| formula | space group | system | theory | remark | result | measured |
|---|---|---|---|---|---|---|
| tin(II) selenide (SnSe) | I4/mmm | - | TM | - | cell volume per atom 27.8 Å³ per atom | SnSe (Fm-3m): volume 27.27 Å³/atom (diffraction) |
| CoIn4Cu5 | P3m1 | - | LAK | doubtful: it includes the strain energy of another functional's geometry | ΔH_f 0.31 eV per atom | - |
| Ba4BiO6 | R-3c | +2.4% biaxial strain in the (10-10) plane | HSE06 hybrid DFT | - | cell volume per atom 19.5 Å³ per atom | - |
| Y4AlBi5 | I4/m | lattice fixed to that of Y4AlSb5 | HSE06 hybrid DFT | - | DOS near E_F (about ±0.2 eV) 0.255 states/eV per atom | - |
| PbMg2ZnTe4 | Pmm2 | lattice fixed to that of HgMg2ZnTe4 | HSE06 hybrid DFT | - | calculated bandgap energy 1.30 eV | - |
| Ni2Se3 | R-3m | - | r2SCAN meta-GGA | - | DOS near E_F (about ±0.2 eV) 0.602 states/eV per atom | - |
| TaMoAuAl5 | Pmm2 | +1% (100) biaxial strain | AM05 | - | cell volume per atom 15.5 Å³ per atom | - |
| CaLaPt2Ni6B2 | P6/mmm | -1% biaxial strain in the (0001) plane | PET-OMat-S (machine-learned potential) | - | elastic strain energy 2.289 meV/atom; mean in-plane stress (negative in compression) -2.666 GPa | - |
| Ti5Cr | Cmmm | - | r2SCAN meta-GGA | - | ΔH_f 0.08 eV per atom | - |
| Cs3K3Bi2 | P3m1 | - | HSEsol | - | calculated bandgap energy 0.37 eV | - |
| KBe2F5 | C2 | - | HSE06 hybrid DFT | - | calculated bandgap energy 9.47 eV | - |
| KRbU2O6 | Fm-3m | [111] axis strained uniaxially by +3% | HSE06 hybrid DFT | - | maximum local spin moment 0.878 μB | - |
| Rb2TeCl4Br2 | I4/mmm | - | GLLB-SC | - | electron effective mass 0.68 m_e | - |
| Ta2NiAs | P21/m | +2% biaxial strain in the (100) plane | r2SCAN meta-GGA | - | distance from tantalum to the furthest atom in its first coordination sphere 3.176 angstrom; (100) out-of-plane strain -1.898 % | - |
| TiAu4 | Pnma | -0.75% biaxial strain in the (001) plane | r2SCAN meta-GGA | - | DOS near E_F (about ±0.4 eV) 0.425 states/eV per atom; elastic strain energy 1.522 meV/atom; mean in-plane stress (negative in compression) -1.857 GPa | - |
| TiFe4Ir | F-43m | - | rVV10 | - | DOS near E_F (about ±0.2 eV) 1.225 states/eV per atom; spin polarisation of the electronic states near the Fermi level -22.95 %; Hill shear modulus 98.37 GPa; VRH Young's modulus 252.5 GPa; C11 291.9 GPa; C12 145.4 GPa | - |
| Ba2PtNiS6 | Fm-3m | at 2 gigapascals | HSE06 hybrid DFT | - | calculated bandgap energy 0.00 eV | - |
| GaAl4N2As3 | I-4m2 | at 6 gigapascals | HSE06 hybrid DFT | - | calculated bandgap energy 0.00 eV | - |
| V2NbCu3 | P4/mmm | - | DFT (PBEsol) | - | bulk modulus K 185 GPa | - |
| TaW4 | I4/m | - | DFT (PBEsol) | - | ΔH_f -0.08 eV per atom | - |
| Ca4As2ClI | R-3m | ordered, space group R-3m, 40% unlike pairs | DFT (PBEsol) | - | cell volume per atom 27.7 Å³ per atom | - |
| Co2Pt4AuCu | P4mm | +1.5% biaxial strain in the (110) plane | DFT (PBEsol) | - | net magnetization 0.62 μ_B/atom | - |
| C2H8ClNOGe | P-1 | at 4.5 GPa | rev-vdW-DF2 | - | electron effective mass 1.21 m_e | - |
| Ca3Ga4Al2 | C2/m | - | DFT (PBEsol) | - | ΔH_f -0.45 eV per atom | - |